First-principles data

* iron palladium antimonide FePdSb$_{6}$ in Pn$\bar{3}$, no. 201: r2SCAN+rVV10 bulk modulus 93 GPa
* ZrMoBN in Cmcm: r²SCAN bulk modulus 289 GPa
* aluminum fluoride (AlF$_{3}$) in Pnma, no. 62: r²SCAN bulk modulus 65 GPa; vs observed: AlF3 (R-3c): bulk modulus 53.06 GPa (powder, 295 K, diamond-anvil X-ray diffraction)
* zirconium tungsten nitride ZrWN$_{2}$ in Pnma, no. 62: r²SCAN bulk modulus 302 GPa
* Ta$_{3}$FeRu$_{4}$ intermetallic in Pbam, no. 55: r²SCAN bulk modulus 247 GPa
* ordered ZnTe$_{0.75}$Se$_{0.25}$ in I$\bar{4}$2m, no. 121: r²SCAN bulk modulus 53 GPa
* FeCo3Ni3B3 in P63mc: GGA-PBEsol bulk modulus 257 GPa
* manganese vanadium nitride MnV$_{11}$N$_{6}$ in Cm, no. 8: r²SCAN bulk modulus 259 GPa
* copper magnesium indium selenide CuMg$_{2}$InSe$_{4}$ in I$\bar{4}$2m, no. 121: r²SCAN bulk modulus 55 GPa
* ThNi$_{2}$Pt$_{3}$ intermetallic in P6/mmm, no. 191: r²SCAN bulk modulus 208 GPa
* Lu2CoRu3 in R-3m: r²SCAN bulk modulus 170 GPa
* Nb$_{2}$Fe intermetallic in Cmcm, no. 63: r²SCAN bulk modulus 175 GPa
* magnesium scandium sulfide (MgSc$_{2}$S$_{4}$) in C2/m, no. 12: r²SCAN bulk modulus 78 GPa
* AsH$_{2}$Li$_{5}$ in Cmmm, no. 65: r2SCAN+rVV10 bulk modulus 34 GPa
* chromium titanium vanadium sulfide CrTi$_{2}$V$_{2}$S$_{6}$ in R$\bar{3}$, no. 148: r²SCAN bulk modulus 93 GPa
* magnesium vanadium nitride MgV$_{3}$N$_{4}$ in P6$_{3}$/mmc, no. 194: r²SCAN bulk modulus 291 GPa
* CaCo2AlSi2 in Pmm2: r²SCAN bulk modulus 119 GPa
* LaNiAl3 in I4mm: r²SCAN bulk modulus 90 GPa
* niobium molybdenum manganese boride NbMoMnB$_{2}$ in P4/mbm, no. 127: r²SCAN bulk modulus 247 GPa
* lithium strontium osmium oxide LiSr$_{3}$OsO$_{6}$ in C2, no. 5: r²SCAN bulk modulus 77 GPa
* SrCa3Pb2Sn2Po6Te2 in Fmmm: r2SCAN+rVV10 bulk modulus 41 GPa
* Mn3Ni in P4/mmm: r²SCAN bulk modulus 101 GPa
* FeGaAlRhO6 in R3: r2SCAN+U bulk modulus 230 GPa
* BBaBeF$_{7}$ in P2$_{1}$, no. 4: r²SCAN bulk modulus 37 GPa
* erbium manganese silicide ErMnSi in P4/nmm, no. 129: r²SCAN bulk modulus 90 GPa
* lithium iron cobalt phosphide LiFe$_{3}$Co$_{3}$P$_{4}$ in P$\bar{6}$m2, no. 187: r²SCAN bulk modulus 173 GPa
* KClO3 phase II in R3m: r²SCAN bulk modulus 19 GPa
* Al2SiO5 in Cc: r²SCAN bulk modulus 253 GPa; vs observed: Al2SiO5 (sillimanite, Pnma): bulk modulus 170.8 GPa (298 K, adiabatic, isotropic average)
* MnCu$_{2}$ intermetallic in Pmma, no. 51: r²SCAN bulk modulus 126 GPa
* TiAg7 in Fm-3m: r²SCAN bulk modulus 99 GPa
* O$_{2}$P in Cm, no. 8: r2SCAN+rVV10 bulk modulus 50 GPa
* Ca3Pm3TlCSbN in P4mm: r²SCAN bulk modulus 66 GPa